DFT results

With r2SCAN meta-GGA, we obtain for HfTi3N4 (space group P-6m2) a density of electronic states g(E) within roughly 0.2 eV on either side of the Fermi level of 0.331 states/eV per atom.
With DFT (PBEsol), we obtain for rock-salt LiCl (space group Fm-3m) an average volume per atom of 16.2 Å³ per atom. In the lab, it shows a volume of 17.00 Å³/atom (diffraction).
Calculations on CrB-type CaSi with r2SCAN meta-GGA yield a density of electronic states g(E) within roughly 0.2 eV on either side of the Fermi level of 0.370 states/eV per atom, an unscreened plasma energy averaged over polarisation directions of 2.701 eV and a directionally averaged resistivity–mean free path product of 31.82 10⁻¹⁶ Ω m².
With PET-OMat-S (machine-learned potential), we obtain for SbGa3P4 (space group I-42m) a ΔHf of -0.11 eV per atom.
With DFT (PBEsol), we obtain for Zn2STe (space group R3m) (remark: doubtful: the gap is so narrow that the bands may be inverted) a harmonic average of the effective mass of holes over crystal directions of 0.184 m0.
Calculations on YRu2Si2 (space group I4/mmm) with DFT (PBEsol) yield an average volume per atom of 16.3 Å³ per atom.
With PET-OMAD-S (machine-learned potential), we obtain for stishovite (SiO2) (ε_[110] = -1.2%, uniaxial) an energy relative to the unstrained structure of 2.009 meV/atom and a σ_uniaxial (tensile > 0) of -6.974 GPa.
With DFT-LDA, we obtain for half-Heusler TiNiGe (space group F-43m) an average volume per atom of 14.2 Å³ per atom.